Compound, Symmetry, System, Method, Remark, Theoretical bandgap energy [eV], experiment
TaAlSi, P2₁/m, "biaxially strained by +1.5% in the (010) plane, cell otherwise fixed", DFT-r2SCAN, -, 0.00, -
Ag₃CuS₂, I4₁/a, -1.6% equibiaxial strain in (001), DFT-HSE06, -, 1.88, "unstrained Ag3CuS2 (jalpaite, I41/amd): optical gap 1.05 eV (optical reflectance)"
MnFeCo₃Ni₃, Cccm, -1% equibiaxial strain in (001), DFT-HSE06, -, 0.00, -
NbW₃S₄Se₄, Imm2, -, r2SCAN+rVV10+SOC, -, 0.00, -
CsRbI2O6, Pm, -, DFT-HSE06, -, 4.33, -
PdNb₂S₆, C2/m, +2% uniaxial strain parallel to [010], HSE06+D3(BJ), doubtful, 0.27, -
Pt2NiAgGa4, Pm, -, DFT-PBEsol, -, 0.00, -
Cd2SnGeP3As, P1, -, CAM-B3LYP, -, 3.45, -
Sn4S5Te3, P3m1, +2% uniaxial strain along [1-100], rev-vdW-DF2, -, 0.00, -
C₃H₇NO₂, P1̄, -, rVV10, -, 5.51, -
N, P6₃/mmc, +2% equibiaxial strain in (0001), HSE06+D3, -, 9.26, "N2 (Pa-3): optical gap 8.5 eV (film, 6 K, VUV absorption)"
PbGe₂Si₅, Pmm2, -, B1WC, -, 0.57, -
Pd₅SnAs₂, Immm, -, DFT-HSE06, -, 0.00, -
Bi₂SbS₂, C2/m, with the lattice vectors of Bi₂AsS₂, BLYP, -, 0.00, -
SeO₃, P4̄2₁c, under 6 GPa pressure, evGW0@r2SCAN, -, 5.42, -
Ge2ZrF8, C2/m, -, DFT-HSE06, -, 5.55, -
Y₂ScTiO₆, R3̄, -, DFT-HSE06, -, 2.24, -
Sr₃Au₂Sn₃Pb, P1, "Cm chemical order, 67% hetero-pairs", DFT-HSE06, -, 0.00, -
CdClI, P2₁/m, +2.4% uniaxial strain parallel to [001], HSE12, -, 3.67, -
RhPt5Ag4, P4/mmm, -, DFT-PBEsol, -, 0.00, -
Mg2SiS4, P-3m1, -, TPSSh, -, 3.24, -
SnTaMoS₆, P3m1, -, r2SCAN+rVV10, -, 0.00, -
CrCo₂PdN, P4/mmm, -, M06-SX, -, 0.00, -
ZrScC₄, P6/mmm, -, DFT-HSE06, -, 0.00, -